Calculated properties

With DFT-LDA, we obtain for Sr2ZrNbO6 in P4/mmm (at 6 gigapascals) a calculated bandgap energy of 0.00 eV. With DFT (PBE), we obtain for cubic LaAlO3 in Pm-3m a unit-cell edge length a of 3.819 Å, a ρ of 6.374 g/cm^3, an average nearest-neighbour interatomic distance of 2.068 Å, a shortest bond length from Al to its first coordination sphere of 1.910 Å and a maximum first-shell Al–neighbour separation r_max of 1.910 Å. In experiments on it, a = 3.79 Å (perovskite, cubic perovskite cell). In experiments on LaAlO3 (pseudocubic perovskite, R-3c), the density is 6.51 g/cm³ (single crystal, 298 K). With DFT (PBE), we obtain for Na3LiS4 in P-6m2 (-3% uniaxial strain along [0001], other dimensions held) a calculated E_g (direct) of 1.207 eV. Calculations on ScAl2B2N5 in R3m with DFT (r2SCAN) yield a hole eff. mass (directional harmonic avg.) of 0.742 m0. Calculations on VO in I4/mmm (at 4 gigapascals) with rSCAN yield a largest local magnetic moment (spin contribution) of 2.484 μB. Calculations on cubic LaCoO3 in Pm-3m with DFT (r2SCAN) (remark: doubtful) yield a net magnetization of 0.32 μB per atom. Experimentally, LaCoO3 (perovskite, pseudocubic) has a saturation moment per atom of 0.7 μB (10 K, per Co, at 25 kOe in plane; epitaxial film, tensile-strained on SrTiO3/Si(100), SQUID magnetometry). With DFT (r2SCAN), we obtain for HfTiV2O8 in P2 a net magnetization of 0.17 μB per atom. Calculations on ScCoSi in Pnma with DFT (PBEsol) yield a unit-cell edge length a of 6.389 Å, a unit-cell edge length b of 3.956 Å, a cell length c of 6.728 Å, a ρ of 5.155 g/cm^3, an average nearest-neighbour interatomic distance of 2.427 Å and a shortest bond length from Sc to its first coordination sphere of 2.679 Å. As measured, it has a = 6.401 Å (powder, Guinier X-ray diffraction, on the paper's own axes). With DFT (PBE), we obtain for LuCrO3 in R-3c a lowest ω_opt(Γ) (< 0 if imaginary) of -127.9 cm-1. Calculations on Fe6CoPt in P4/mmm with DFT (PBE) (remark: doubtful: it includes the strain energy of another functional's geometry) yield an E_f of -0.06 eV per atom. With DFT (r2SCAN), we obtain for ZnO in P6_3mc a mean atomic volume of 11.8 Å³ per atom. Calculations on Al2AsSb in P3m1 with revPBE yield a mean atomic volume of 27.2 Å³ per atom. With DFT (PBEsol), we obtain for W3Mo5 in C2 (+2.4% biaxial strain in the (001) plane) (remark: doubtful) a total energy per atom referenced to zero strain of 25.04 meV/atom. Calculations on griceite (LiF) with WC yield a mean atomic volume of 8.3 Å³ per atom. When LiF (Fm-3m) is measured, the volume is 8.17 Å³/atom (diffraction). Calculations on SnPbSSe in Pm (under uniaxial strain of -2.25% in the [010] direction) with GW (G0W0 from PBEsol) yield a calculated bandgap energy of 0.62 eV. With RPBE, we obtain for cubic double perovskite Ba2YNbO6 (under biaxial strain of -0.5% in the (111) plane) a total energy per atom referenced to zero strain of 0.643 meV/atom and a mean biaxial stress (tension positive) of -1.113 GPa.